Computed values

When tetragonal GeO₄Ti (space group I4̄m2, #119) (-2.4% biaxial strain in the (110) plane) is calculated with HISS, the mean atomic volume is 10.5 A^3/atom.

When tetragonal Au₂MgSn (space group P4/mmm, #123) is calculated with rSCAN, the mean atomic volume is 19.3 A^3/atom.

When cubic IrMo₆Pt (space group Pm3̄, #200) is calculated with PET-OMAD-S (machine-learned potential), the mean atomic volume is 15.1 A^3/atom.

When rhombohedral AlGaS₆Sb₂ (space group R3m, #160) is calculated with LDA, the mean atomic volume is 20.3 A^3/atom.

We ran r2SCAN+SOC on BaPdCuGa (space group R3m) (-1.5% biaxial strain in the (0001) plane) and found that its mean atomic volume is 22.9 A^3/atom.

We ran rev-vdW-DF2 on rhombohedral PbS₄Sc₂ (space group R3̄m, #166) and found that its mean atomic volume is 22.8 A^3/atom. When PbS4Sc2 (Pnma) is measured, the volume is 21.40 Å³/atom (diffraction).

We ran HSE06 on Ga5N2P2As (space group R3m) and found that its mean atomic volume is 17.0 A^3/atom.

When tetragonal Ge₂MgSc (space group P4/mmm, #123) is calculated with AM05, the mean atomic volume is 18.3 A^3/atom.